{"compound": "sphalerite zinc telluride", "method": "PBEsol", "isotropic Poisson ratio (VRH)": 0.294, "vL (polycrystal) [km s⁻¹]": 3.803, "transverse sound velocity vt of the polycrystalline aggregate [km s⁻¹]": 2.053, "Debye characteristic temperature from elastic data [K]": 224.9, "measured": "Poisson's ratio 0.3, longitudinal speed of sound 3.8 km/s (298 K), Debye temperature 223 K (zincblende, from elastic constants, low-temperature limit)"}
{"compound": "cubic BAs", "space_group": "F-43m", "system": "at 16 GPa", "method": "PBEsol", "isotropic Poisson ratio (VRH)": 0.209, "vL (polycrystal) [km s⁻¹]": 8.302, "transverse sound velocity vt of the polycrystalline aggregate [km s⁻¹]": 5.033, "Debye characteristic temperature from elastic data [K]": 716.7, "measured": "BAs (cubic, F-43m) at ambient pressure: Poisson's ratio 0.22; BAs (zincblende, F-43m) at ambient pressure: Debye temperature 800 K"}
{"compound": "3C-silicon carbide", "system": "+3% (110) biaxial strain", "method": "PBEsol", "isotropic Poisson ratio (VRH)": 0.131, "vL (polycrystal) [km s⁻¹]": 11.63, "transverse sound velocity vt of the polycrystalline aggregate [km s⁻¹]": 7.577, "Debye characteristic temperature from elastic data [K]": 1116, "measured": "unstrained SiC (3C (β), F-43m): Poisson's ratio 0.14; unstrained SiC (3C, F-43m): Debye temperature 1200 K; unstrained SiC (cubic, F-43m): longitudinal speed of sound 11.2 km/s; unstrained SiC (phase not stated): transverse speed of sound 7485 m/s (ceramic)"}
{"compound": "cubic barium chloride", "method": "LDA", "isotropic Poisson ratio (VRH)": 0.344, "vL (polycrystal) [km s⁻¹]": 3.889, "transverse sound velocity vt of the polycrystalline aggregate [km s⁻¹]": 1.899, "Debye characteristic temperature from elastic data [K]": 203.2}
{"compound": "B2 IrAl", "space_group": "Pm-3m, No. 221", "system": "under 5 GPa pressure", "method": "PBEsol", "isotropic Poisson ratio (VRH)": 0.323, "vL (polycrystal) [km s⁻¹]": 5.492, "transverse sound velocity vt of the polycrystalline aggregate [km s⁻¹]": 2.811, "Debye characteristic temperature from elastic data [K]": 397.5}
{"compound": "face-centered cubic platinum", "method": "PET-OMAD-S (machine-learned potential)", "isotropic Poisson ratio (VRH)": 0.428, "vL (polycrystal) [km s⁻¹]": 3.828, "transverse sound velocity vt of the polycrystalline aggregate [km s⁻¹]": 1.355, "Debye characteristic temperature from elastic data [K]": 185.9, "measured": "Poisson's ratio 0.39 (298 K), longitudinal speed of sound 3.96 km/s (polycrystal, 293 K), transverse speed of sound 1730 m/s (293 K), Debye temperature 240 K (low-temperature value)"}
{"compound": "GeSiC2", "space_group": "P-6m2", "system": "-1% uniaxial strain along [1-100]", "method": "PBE+D3(BJ)", "isotropic Poisson ratio (VRH)": 0.257}
{"compound": "NiBiSe", "space_group": "P213", "method": "PBEsol", "isotropic Poisson ratio (VRH)": 0.299, "vL (polycrystal) [km s⁻¹]": 4.021, "transverse sound velocity vt of the polycrystalline aggregate [km s⁻¹]": 2.152, "Debye characteristic temperature from elastic data [K]": 266.4}
{"compound": "antifluorite potassium selenide", "method": "PBEsol", "isotropic Poisson ratio (VRH)": 0.285, "vL (polycrystal) [km s⁻¹]": 3.514, "transverse sound velocity vt of the polycrystalline aggregate [km s⁻¹]": 1.927, "Debye characteristic temperature from elastic data [K]": 192.2}
{"compound": "half-Heusler LuPtSb", "space_group": "F-43m, No. 216", "method": "PET-OMAD-S (machine-learned potential)", "isotropic Poisson ratio (VRH)": 0.293, "vL (polycrystal) [km s⁻¹]": 3.711, "transverse sound velocity vt of the polycrystalline aggregate [km s⁻¹]": 2.009, "Debye characteristic temperature from elastic data [K]": 236.6}
{"compound": "β-HgS", "space_group": "F-43m", "method": "PET-OMAD-S (machine-learned potential)", "isotropic Poisson ratio (VRH)": 0.388, "vL (polycrystal) [km s⁻¹]": 3.183, "transverse sound velocity vt of the polycrystalline aggregate [km s⁻¹]": 1.362, "Debye characteristic temperature from elastic data [K]": 156.0, "measured": "HgS (cinnabar, P3121): longitudinal speed of sound 2.4 km/s, transverse speed of sound 1.27 km/s; HgS (phase not stated): Debye temperature 152 K (calorimetric, extrapolated to 0 K)"}
{"compound": "rock-salt barium telluride", "space_group": "Fm-3m, No. 225", "system": "-1% (110) biaxial strain", "method": "PBEsol", "isotropic Poisson ratio (VRH)": 0.273, "vL (polycrystal) [km s⁻¹]": 3.313, "transverse sound velocity vt of the polycrystalline aggregate [km s⁻¹]": 1.853, "Debye characteristic temperature from elastic data [K]": 177.4}